First-principles data

C5H3ClN2O2 (space group P1, triclinic), at 8 GPa / rVV10 (remark: without LO-TO splitting) / ω_max(Γ) 3209 cm-1
Au2CaGeS2Se2 (space group C2, monoclinic) / r²SCAN+D3(BJ) / enthalpy of formation -0.74 eV atom⁻¹
HfYNO2 (space group I2_12_12_1, orthorhombic), at 5 GPa / TASK / hole effective mass mh* harmonically averaged over directions 1.008 m0
GaNi2Mg (space group Pm-3m, cubic) / MACE-MPA-0 (machine-learned potential) / mean atomic volume 13.2 Å3/atom
C22H32Te4 (space group P-1, triclinic) / rVV10 / B0 13 GPa
Ba3Sr3Zn2CdIn3 (space group Imm2) / PET-OMAD-S (machine-learned potential) / B0 26 GPa
NiCoAl3 (space group P3m1, trigonal) / HSE06 hybrid DFT / enthalpy of formation -0.45 eV atom⁻¹
indium(II) sulfide (space group P6_3/mmc, hexagonal), at 8 GPa / HSE06+D3 / a-axis lattice constant 3.709 Å / unit cell dimension c 15.22 Å / mass per unit volume 5.382 g/cm³ / avg. NN distance rNN 2.454 Å / shortest S–X distance (X in the first shell) 2.454 Å / distance from sulfur to the furthest atom in its first coordination sphere 2.454 Å; vs experiment: InS (orthorhombic, Pnnm) at ambient pressure: density 5.2 g/cm³ (298 K)
β-TeO2 (space group Pbca), +0.8% uniaxial strain along [001] / HSE06+D3 / calculated lowest direct band-gap energy E_dir 3.460 eV; vs experiment: unstrained TeO2 (Pbca): optical gap 3.7 eV (optical absorption)
NbCo4Ag5 (space group P4/mmm) / PET-OMat-S (machine-learned potential) / C44 68.85 GPa / Poisson's ratio (Hill) 0.368 / polycrystalline longitudinal sound velocity 4.291 km/s / polycrystalline shear wave velocity 1.958 km/s / Debye temperature ΘD from the average sound velocity 265.5 K
BiIn2 (space group Fm-3m, cubic) / vdW-DF-cx (remark: doubtful: differences from other cells or methods may come from unequal k-meshes, smearings or other settings) / lowest zone-centre optic mode frequency (negative when imaginary) 74.63 cm-1
Ni3Co3FeMn (space group Cccm, orthorhombic), (001) plane strained biaxially by -1% / r2SCAN meta-GGA / magnetization M 1.74 Bohr magnetons per atom
NbTlO4 (space group P2/c, monoclinic) / HSE06 hybrid DFT / average electron effective mass 0.82 m0
VCo3B2 (space group P6/mmm) / PET-OMat-S (machine-learned potential) / C44 167.0 GPa / Poisson's ratio (Hill) 0.299 / polycrystalline longitudinal sound velocity 7.239 km/s / polycrystalline shear wave velocity 3.876 km/s / Debye temperature ΘD from the average sound velocity 607.3 K
TaPtGe (space group P21/m) / HSE06 hybrid DFT (remark: without LO-TO splitting) / ω_max(Γ) 253 cm-1
L10 RhTi, uniaxial [001] strain of +1.5% / r2SCAN meta-GGA / average Fermi velocity 3.637 10⁵ m/s / ΔE vs. the undeformed cell 1.293 meV per atom / uniaxial stress (tension positive) 2.551 GPa